Simulation summary

Crystal & Space group & experiment & Functional & Remark & Volume per atom [Å^3/atom] \\
\hline
orthorhombic ZrNiGe₂ & Pmn2₁ & - & PET-OMat-S (machine-learned potential) & - & 16.6 \\
orthorhombic CoFe & Cmmm & CoFe (Pm-3m): volume 11.66 Å³/atom (diffraction) & DFT-PBE & - & 11.5 \\
trigonal CdHgSTe & P3m1 & - & Stillinger-Weber (force field) & - & 29.0 \\
FeSi-type CrSi & - & volume 12.33 Å³/atom (diffraction) & PET-OMat-S (machine-learned potential) & - & 12.1 \\
cubic Ti₄PdPt₃Sn₄ & P4̄3m & - & PET-OMAD-S (machine-learned potential) & - & 19.4 \\
orthorhombic Mg₃ZnS₃Te & Amm2 & - & DFT (LDA) & - & 23.8 \\
orthorhombic Ga₅P₂Sb₃ & Imm2 & - & DFT (LDA) & - & 24.5 \\
rhombohedral ScInAl₂O₆ & R3 & - & DFT-PBE & - & 10.3 \\
rhombohedral Sn₃Se₅S & R3 & - & PET-OMAD-S+D3(BJ) (machine-learned potential) & - & 23.0 \\
cubic NbO & Pm3̄m & volume 12.44 Å³/atom (diffraction) & SevenNet-0 (machine-learned potential) & - & 12.9 \\
rock-salt LaSb & Fm-3m & volume 34.17 Å³/atom (diffraction) & DFT-PBE & - & 35.1 \\
tetragonal Rb₄SrMgZn₂F₁₂ & I4/mmm & - & PBE+D4 & - & 16.1 \\
tetragonal BaCuSbF & P4/nmm & - & PET-OMAD-S (machine-learned potential) & doubtful: it relaxed to a cell whose proportions differ from the given one's by over 8% & 22.2 \\
TiO2 & Pnma & TiO2 (P42/mnm): volume 10.39 Å³/atom (300 K, diffraction) & MACE-MPA-0 (machine-learned potential) & doubtful & 17.3 \\
monoclinic Zn₆GaAl₃O₁₂ & Cm & - & MACE-MPA-0 (machine-learned potential) & - & 11.1 \\
bct Si & I4/mmm & Si (Fd-3m): volume 20.02 Å³/atom (298 K, diffraction) & DFT-PBEsol & - & 21.4 \\